DFT results

At the r2SCAN meta-GGA level, AlIrSi (#62) shows a volume of 16 A^3/atom.

At the r²SCAN+U+rVV10 level, VSeF₂ (#139) shows a volume of 18 A^3/atom.

At the HSE06 hybrid DFT level, AlFe₃Mn₈Li₄O₁₆ (#115) shows a volume of 12 A^3/atom.

According to r2SCAN meta-GGA, Ru2VSb (Fm-3m) has a volume of 15 A^3/atom.

At the r²SCAN+rVV10 level, MoV₂O₈ (#11) shows a volume of 12 A^3/atom. In experiments on MoV2O8 (Cmm2), the volume is 13.18 Å³/atom (diffraction).

According to r2SCAN meta-GGA, GaTl₃Sb₄ (#215) has a volume of 35 A^3/atom.

At the r2SCAN meta-GGA level, IrInO (#2) shows a volume of 15 A^3/atom.

According to r2SCAN meta-GGA, ZrSnGe2 (C2/m) has a volume of 21 A^3/atom.

According to r²SCAN+rVV10, SnS₂ (#194) has a volume of 23 A^3/atom.

According to r2SCAN meta-GGA, ilmenite-type PbCaO₃ (#148) has a volume of 14 A^3/atom.

According to r2SCAN meta-GGA, ZrSi₂N₄ (#148) has a volume of 12 A^3/atom.

At the r2SCAN meta-GGA level, Zn₂CaO₃ (#44) shows a volume of 13 A^3/atom.